Computed values

r2SCAN meta-GGA run on beta-Y2Si2O7 (C2/m) finished: calculated band gap = 5.5 eV
r2SCANh run on TiBe8Sn7As12P4 (P1) finished: calculated band gap = 1.3 eV
HSE06 hybrid DFT run on NaGe2N3 (Cmc21) finished: calculated band gap = 4.1 eV
HSE06 hybrid DFT run on Cu2ZnGeTe3S (Cm) finished: calculated band gap = 0.5 eV
GW (G0W0@r2SCAN) run on orthorhombic perovskite LaGaO3 finished: calculated band gap = 5.8 eV [experimental value: band gap = 4.4 eV]
HSE06 hybrid DFT run on Rb2SiTe5 (I4/mcm) finished: calculated band gap = 1.3 eV
DD-RSH-CAM with spin-orbit coupling run on Mg2Al2Se5 (P-3m1) finished: calculated band gap = 2.6 eV
G0W0 with spin-orbit coupling run on Ag2CdSiTe2S2 (C2) finished: calculated band gap = 1.7 eV
evGW0 run on half-Heusler LiMgBi (F-43m) finished: calculated band gap = 1.5 eV [experimental value: band gap = 0.4 eV (antifluorite type)]
HSE06 hybrid DFT run on NaAg3HfS4 (P-43m) finished: calculated band gap = 2.4 eV
HSEsol run on Mg4Zn12Te15Se (Cm) finished: calculated band gap = 2.3 eV
HSE06 hybrid DFT run on Sb2F7 (P21/m) finished: calculated band gap = 5.5 eV
r2SCANh run on LuGa11Al4P16 (I-42m) finished: calculated band gap = 2.3 eV
HSE06 hybrid DFT run on Pb7In16TiO40 (Fmm2) finished: calculated band gap = 1.8 eV
HSEsol run on Ag7CuMg16Al8Te32 (I-42m) finished: calculated band gap = 2.6 eV
r2SCAN+rVV10 run on TbFeSi (P4/nmm) (remark: 4f levels left out) finished: calculated band gap = 0.0 eV
r2SCAN+rVV10 run on tetragonal AgInSe2 finished: calculated band gap = 0.3 eV [experimental value: band gap = 1.2 eV (chalcopyrite, 298 K)]
r2SCAN meta-GGA run on Zr6Ga2C (P21/c) finished: calculated band gap = 0.0 eV
GW (G0W0@r2SCAN) run on Ti2SnO6 (P-31m), start: r²SCAN finished: calculated band gap = 3.7 eV
r2SCAN+rVV10 run on CaNi4Zn (P-6m2) finished: calculated band gap = 0.0 eV
HSE06 hybrid DFT run on CaTh(AsO4)2 (I-4m2) finished: calculated band gap = 6.1 eV
HSE06 hybrid DFT run on SrNdMgTaO6 (Pc) (remark: 4f levels left out) finished: calculated band gap = 6.0 eV
DD-r2SCANH with spin-orbit coupling run on ordered RuSe0.5S1.5 (P21) finished: calculated band gap = 1.1 eV
HSE06 hybrid DFT run on TiNb2O6 (P321) finished: calculated band gap = 0.1 eV